DFT results

YPtAl in P-62m was studied in WC, where its volume equals 19.4 A^3/atom. Within MACE-MPA-0 (machine-learned potential), hexagonal LiAg₂ in #189 (-2.4% uniaxial strain along [1-100]) is found to have a volume of 16.7 A^3/atom. Within PBE+U, MnSO4 in Cmcm is found to have a volume of 12.7 A^3/atom. In the lab, it shows a volume of 12.09 Å³/atom (diffraction). wurtzite BN was studied in rSCAN, where its volume equals 5.9 A^3/atom. As measured, BN (F-43m) has a volume of 5.91 Å³/atom (diffraction). TaNbC2 in P-6m2 was studied in PET-OMAD-S (machine-learned potential), where its volume equals 11.2 A^3/atom. Within LDA, tetragonal HfSiO₄ in #109 (at 15 GPa) is found to have a volume of 9.5 A^3/atom. When HfSiO4 (I41/amd) at ambient pressure is measured, the volume is 10.73 Å³/atom (diffraction). TiNiSi in F-43m was studied in LAK, where its volume equals 14.6 A^3/atom. Experimentally, TiNiSi (Pnma) has a volume of 13.19 Å³/atom (diffraction). tetragonal Ba₂ScNbO₆ in #123 (-3% biaxial strain in the (001) plane) was studied in PBEsol, where its volume equals 13.3 A^3/atom.